When orthorhombic MgCd2Se2Te (Immm, no. 71) is calculated with GGA-PBEsol, the formation energy is -0.61 eV per atom.
When MgSnBr6 (R-3) (+3% biaxial strain in the (0001) plane, other dimensions held) is calculated with r²SCAN+D3(BJ), the static dielectric constant is 12.0.
When orthorhombic Pd2V (Immm, no. 71) (uniaxially strained by -1.6% along [001]) is calculated with r²SCAN, the density of states within about 0.2 eV of the Fermi level is 0.808 states/eV per atom, the mean Fermi velocity is 4.182 10⁵ m/s, the energy relative to the unstrained cell is 2.165 meV/atom and the uniaxial stress, positive in tension is -3.160 GPa.
We ran GGA-PBEsol on tetragonal CuPd2Fe (P4/mmm, no. 123) and found that its bulk modulus is 187 GPa.
We ran r²SCAN on rhombohedral Hg6MgTe7 (R3m, no. 160) (uniaxially strained by +1.6% along [0001]) and found that its energy relative to the unstrained cell is 1.402 meV/atom and its uniaxial stress, positive in tension is 0.806 GPa.
When tetragonal InAlN2 (P-4m2, no. 115) is calculated with GGA-PBEsol, the shear modulus (Hill average) is 78.69 GPa, the Young's modulus (Hill average) is 203.9 GPa, the highest zone-centre vibration of the computed cell is 648.1 cm⁻¹, the energy of mixing from AlN and InN in the F-43m structure is 52.99 meV/atom, the Poisson's ratio (Hill average) is 0.296 and the longitudinal speed of sound in a polycrystal is 7.010 km/s.
We ran r²SCAN on SrCrF6 (R-3m) (remark: without LO-TO splitting) and found that its highest zone-center phonon frequency is 634 cm⁻¹.
We ran LDA on triclinic In2Sr2Si2PN5 (P1, no. 1) (remark: doubtful: it includes the strain energy of another functional's geometry) and found that its formation energy is -0.88 eV per atom.
When tetragonal VScO4 (I41/amd, no. 141) (using the DyVO4 cell parameters) is calculated with r²SCAN, the calculated smallest direct gap is 2.889 eV. In the lab, unstrained VScO4 (I41/amd) shows an optical gap of 3.49 eV (77 K, lowest band of the luminescence excitation spectrum).
When MgZnSc4O8 (R3m) is calculated with HSE06, the calculated smallest direct gap is 5.745 eV.
We ran PET-OMat-S (machine-learned potential) on orthorhombic AlGa3As2Sb2 (Pmm2, no. 25) (remark: without LO-TO splitting) and found that its highest zone-center phonon frequency is 338 cm⁻¹.
When tetragonal PtCaSiGe2 (I4mm, no. 107) is calculated with r²SCAN, the resistivity times mean free path, ρλ (along c) is 17.90 10⁻¹⁶ Ω m².
When anti-ThCr2Si2-type BiLa2O2 (biaxially strained by +1.6% in the (001) plane) is calculated with HSE06 (remark: without LO-TO splitting), the highest zone-center phonon frequency is 420 cm⁻¹.
When α-SnS (Pnma, no. 62) (biaxially strained by +3% in the (100) plane) is calculated with GW (G0W0 from HSE06) (remark: doubtful: the result may owe much to the strain of another method's geometry), the calculated smallest direct gap is 1.966 eV. In experiments on unstrained SnS (orthorhombic, Pnma), the smallest direct gap is 1.3 eV (approximate).
We ran GGA-PBEsol on monoclinic CdSnS2 (C2, no. 5) (remark: doubtful) and found that its static dielectric constant is 25.3.
We ran WC on baddeleyite-type TiO2 (P21/c) (+1.5% biaxial strain in the (001) plane) and found that its calculated band gap is 2.23 eV. In the lab, TiO2 (TiO2(B)) shows a band gap of 3.0 eV (n-type).
When tetragonal GaAcSrO4 (I4mm, no. 107) is calculated with DD-RSH-CAM, the calculated smallest direct gap is 6.368 eV.
We ran LDA on orthorhombic GaAl2Cd3Ir6 (Cmmm, no. 65) and found that its density of states within about 0.4 eV of the Fermi level is 0.470 states/eV per atom.
We ran HSE06+BSE on rhombohedral AcCsSeTe (R3m, no. 160) and found that its binding energy of the lowest direct exciton is 0.392 eV, its energy of the lowest bright exciton is 2.634 eV and its refractive index at 589 nm with excitons is 2.679.
When LiBaSb (P-6m2) is calculated with WC, the mean electron effective mass is 0.14 electron masses.
When trigonal RhPt2 (P-3m1, no. 164) is calculated with r²SCAN, the resistivity from phonons at 300 K (in the basal plane) is 11.09 μΩ cm, the resistivity from phonons at 300 K (along c) is 12.02 μΩ cm, the electron-phonon coupling constant λ is 0.640 and the electrons' mean free path at 300 K is 3.974 nm.
We ran mBEEF on orthorhombic Bi2OSe2 (Cmc21, no. 36) and found that its volume is 25.6 Å³ per atom.
We ran GGA-PBEsol on tetragonal MgCN2 (I-42d, no. 122) (remark: without LO-TO splitting) and found that its highest zone-center phonon frequency is 2101 cm⁻¹.
When InAl3As2P2 (P3m1) is calculated with r²SCAN, the density is 3.684 g/cm³, the mean distance to the nearest neighbour is 2.419 Å, the lattice constant a is 4.010 Å, the lattice constant c is 13.19 Å and the mean distance from the As site to its 4 nearest neighbours is 2.481 Å.
When BeInAlSe4 (I-4) is calculated with BEEF-vdW, the elastic constant C13 is 31.68 GPa, the elastic constant C33 is 62.08 GPa, the elastic constant C44 is 34.14 GPa, the Poisson's ratio (Hill average) is 0.247, the longitudinal speed of sound in a polycrystal is 4.073 km/s and the transverse speed of sound in a polycrystal is 2.360 km/s.
When tetragonal Cd2K2F4BrCl (I4mm, no. 107) is calculated with WC, the volume is 21.8 Å³ per atom.
When orthorhombic Mo2NbHfC4 (Pmm2, no. 25) is calculated with r²SCAN, the volume is 11.0 Å³ per atom.
When cubic GaIr7 (Fm-3m, no. 225) is calculated with r²SCAN+SOC, the formation energy is -0.08 eV per atom.
When triclinic W4Se5STe2 (P1, no. 1) is calculated with r²SCAN+D3(BJ), the formation energy is -0.51 eV per atom.
We ran r²SCANh on monoclinic In3PAsSb (Cm, no. 8) and found that its volume is 29.4 Å³ per atom.
When InGa2AlO6 (R-3) (-0.75% biaxial strain in the (0001) plane) is calculated with r²SCAN, the strain normal to the (0001) plane is 0.443 %.
When rhombohedral SnInCu (R-3m, no. 166) is calculated with LDA, the density of states within about 0.2 eV of the Fermi level is 0.390 states/eV per atom.